First-principles data

Formula & Symmetry & Case & Theory & Result & experiment \\
\hline
MgHgTe$_{2}$ & No. 156 & at a pressure of 4 GPa & r2SCAN meta-GGA & relative change in volume ΔV/V$_{0}$ -8.175 % & - \\
HgS (mercury(II) sulfide) & No. 160 & - & r2SCAN meta-GGA & average volume per atom 26 Å³ per atom & HgS (F-43m): volume = 25.05 Å³/atom (diffraction) \\
RbAgBr$_{2}$ & No. 166 & - & BEEF-vdW & average volume per atom 34 Å³ per atom & - \\
Pd$_{3}$HfSe$_{5}$ & No. 146 & - & SOGGA & N(E) within ~0.2 eV of E$_{F}$ 0.251 states/eV per atom & - \\